DFT results

| Compound | Space group | Method | Mean atomic volume [Å³/atom] | experiment |
|---|---|---|---|---|
| monoclinic KNd2NbO6 | #12 | HSE06 hybrid DFT | 15.1 | - |
| hexagonal TbAuIn | #186 | r2SCAN meta-GGA | 23.2 | TbAuIn (P-62m): volume 22.49 Å³/atom (diffraction) |